Calculated properties

DD-RSH-CAM predicts that AsBaLi in P-6m2, hexagonal has a calculated largest gap near E_F of 1.318 eV and a calculated highest occupied to lowest unoccupied eigenvalue gap of 1.318 eV. hybrid DFT (HSE06) predicts that a neutral vacancy on the As sublattice (next to 1 Ga and 3 In) in As3GaIn6P4 in Cm, monoclinic (42-atom simulation cell) has a calculated largest gap near E_F of 0.433 eV and a calculated highest occupied to lowest unoccupied eigenvalue gap of 0.000 eV. DFT (PBEsol) gives neutral interstitial He in Cl6GeRbV in P312, trigonal (27-atom simulation cell) a calculated largest gap near E_F of 1.379 eV and a calculated highest occupied to lowest unoccupied eigenvalue gap of 0.209 eV. MS1 predicts that Na2AgSbBr6 in R3 has a calculated largest gap near E_F of 2.026 eV and a calculated highest occupied to lowest unoccupied eigenvalue gap of 2.026 eV. DFT (PBEsol) gives a neutral H interstitial in RbKAuSb in Ama2 (32-atom cell) a calculated largest gap near E_F of 0.810 eV and a calculated highest occupied to lowest unoccupied eigenvalue gap of 0.000 eV. hybrid DFT (HSE06) gives a neutral vacancy on the Al sublattice in Al2InN6Sc3 in P2/m, monoclinic (24-atom simulation cell) (remark: doubtful: the cell, or its vacuum, may be too small for this result) a calculated largest gap near E_F of 1.228 eV, a calculated highest occupied to lowest unoccupied eigenvalue gap of 0.333 eV, a total spin moment per cell of 1 μB and a maximum local spin moment of 0.300 μB. DFT (PBEsol) gives a Sb dopant on a Hf site in tetragonal HfO3Sr in I4/mcm, tetragonal (site fraction 1/6) a calculated largest gap near E_F of 2.397 eV and a calculated highest occupied to lowest unoccupied eigenvalue gap of 0.000 eV. In the lab, undoped HfO3Sr (cubic perovskite, Pm-3m) shows a band gap of 6.1 eV. hybrid DFT (HSE06) predicts that a H dopant on an O site (next to 4 La) in La2O5Sn in Pbam, orthorhombic (site fraction 1/20) has a calculated largest gap near E_F of 3.768 eV and a calculated highest occupied to lowest unoccupied eigenvalue gap of 0.000 eV. hybrid DFT (HSE06) gives a S dopant on a N site (site 1 of 2) in IrN2 in P21/c, monoclinic (site fraction 1/32) a calculated largest gap near E_F of 0.632 eV and a calculated highest occupied to lowest unoccupied eigenvalue gap of 0.000 eV. hybrid DFT (HSE06) predicts that a P dopant on an O site in Ba2O6SnTi in Fm-3m, cubic (doped with 16.7% phosphorus) has a calculated largest gap near E_F of 0.495 eV and a calculated highest occupied to lowest unoccupied eigenvalue gap of 0.000 eV. HSEsol predicts that neutral antisite Hg on the S sublattice in CdHgSTe in I212121, orthorhombic (32-atom simulation cell) has a calculated largest gap near E_F of 0.388 eV. DFT (r2SCAN) gives a Ge dopant on a Sb site in Cd2CsRbSb2 in P-3m1, trigonal (site fraction 1/8) (remark: doubtful: the moment doesn't fit the electron count, so bands are partly filled on this k-mesh) a calculated largest gap near E_F of 0.292 eV and a calculated highest occupied to lowest unoccupied eigenvalue gap of 0.000 eV. r2SCAN+D3(BJ)-ATM predicts that a neutral vacancy on the Cd sublattice in AsCd4ISe2 in I-42m, tetragonal (32-atom simulation cell) has a calculated largest gap near E_F of 0.860 eV and a calculated highest occupied to lowest unoccupied eigenvalue gap of 0.000 eV. DD-r2SCANH+SOC gives Ba2PN3 in P-1 a calculated largest gap near E_F of 3.499 eV and a calculated highest occupied to lowest unoccupied eigenvalue gap of 3.499 eV. hybrid DFT (HSE06) predicts that a Ge dopant on a Ga site in F6GaNa3 in R-3, rhombohedral (site fraction 1/4) has a calculated largest gap near E_F of 4.815 eV, a calculated highest occupied to lowest unoccupied eigenvalue gap of 1.968 eV, a total spin moment per cell of 1 μB and a maximum local spin moment of 0.406 μB. hybrid DFT (HSE06) predicts that a Sb dopant on an In site in wurtzite InP (site fraction 1/24) has a calculated largest gap near E_F of 0.633 eV and a calculated highest occupied to lowest unoccupied eigenvalue gap of 0.565 eV. Experimentally, InP (P63mc) has a band gap of 1.42 eV (nanostructure, 300 K, photoluminescence). hybrid DFT (HSE06) gives a Bi dopant on a Ge site in melilite-type Ba2FeGe2O7 (site fraction 1/8) (remark: doubtful: the cell isn't fully relaxed) a calculated largest gap near E_F of 2.082 eV, a calculated highest occupied to lowest unoccupied eigenvalue gap of 2.082 eV, a total spin moment per cell of 17 μB and a maximum local spin moment of 3.884 μB. hybrid DFT (HSE06) gives AlN6Sc5 in P-3m1, trigonal a calculated largest gap near E_F of 1.098 eV and a calculated highest occupied to lowest unoccupied eigenvalue gap of 1.098 eV. DFT (PBEsol) predicts that Al substituting for Ga in MgGa2SnAs4 in I-42m (1 in 8) has a calculated largest gap near E_F of 0.394 eV and a calculated highest occupied to lowest unoccupied eigenvalue gap of 0.394 eV. HSE06+D3(BJ) gives GeS2 in P42/nmc, tetragonal a calculated largest gap near E_F of 2.357 eV and a calculated highest occupied to lowest unoccupied eigenvalue gap of 2.357 eV. In the lab, GeS2 (phase not stated) shows a band gap of 3.4 eV. DD-RSH-CAM gives Sb substituting for W in Ba3W2O9 in R-3c (1 in 4) a calculated largest gap near E_F of 4.298 eV, a calculated highest occupied to lowest unoccupied eigenvalue gap of 1.875 eV, a total spin moment per cell of 1 μB and a maximum local spin moment of 0.332 μB. EV93 gives a neutral vacancy on the Se sublattice in CdMg3Se4 in P-43m, cubic (32-atom simulation cell) a calculated largest gap near E_F of 2.473 eV and a calculated highest occupied to lowest unoccupied eigenvalue gap of 2.473 eV. hybrid DFT (HSE06) predicts that a neutral vacancy on the H sublattice in AcHLiSb in P3m1, trigonal (32-atom simulation cell) has a calculated largest gap near E_F of 0.909 eV, a calculated highest occupied to lowest unoccupied eigenvalue gap of 0.342 eV, a total spin moment per cell of 1 μB and a maximum local spin moment of 0.059 μB. DFT (r2SCAN) predicts that Cd substituting for Bi in Bi2Ge3O9 in P63/m (1 in 4) has a calculated largest gap near E_F of 3.240 eV and a calculated highest occupied to lowest unoccupied eigenvalue gap of 0.071 eV. vdW-DF-cx gives Te substituting for Se (site 2 of 4) in Li2ZnSnSe4 in Pc (1 in 16) a calculated largest gap near E_F of 1.547 eV and a calculated highest occupied to lowest unoccupied eigenvalue gap of 1.547 eV. Experimentally, undoped Li2ZnSnSe4 (Pc) has a band gap of 2.0 eV (powder, diffuse reflectance). DD-RSH-CAM gives Tl substituting for In (site 2 of 2) in CsYIn2Cl6 in R3 (1 in 6) a calculated largest gap near E_F of 5.194 eV and a calculated highest occupied to lowest unoccupied eigenvalue gap of 5.194 eV. hybrid DFT (HSE06) predicts that a neutral vacancy on the Hg sublattice (site 3 of 3) in Cd2Hg3S3Se2 in Imm2, orthorhombic (30-atom simulation cell) has a calculated largest gap near E_F of 0.987 eV and a calculated highest occupied to lowest unoccupied eigenvalue gap of 0.000 eV. r2SCAN+D3(BJ)-ATM gives BBiO3 in P21/c, monoclinic a calculated largest gap near E_F of 3.674 eV and a calculated highest occupied to lowest unoccupied eigenvalue gap of 3.674 eV. SCAN+rVV10 predicts that CN in Pnnm has a calculated largest gap near E_F of 4.370 eV and a calculated highest occupied to lowest unoccupied eigenvalue gap of 4.370 eV. mBJ gives InGa6N7 in R3 a calculated largest gap near E_F of 2.415 eV and a calculated highest occupied to lowest unoccupied eigenvalue gap of 2.415 eV. DD-RSH-CAM gives a neutral vacancy on the Ge sublattice (site 2 of 2) in Ge3Se8Sn in C2, monoclinic (36-atom simulation cell) a calculated largest gap near E_F of 2.054 eV and a calculated highest occupied to lowest unoccupied eigenvalue gap of 2.054 eV. HSE06+D3(BJ) gives SSeTe2W2 in P3m1, trigonal a calculated largest gap near E_F of 0.731 eV and a calculated highest occupied to lowest unoccupied eigenvalue gap of 0.731 eV.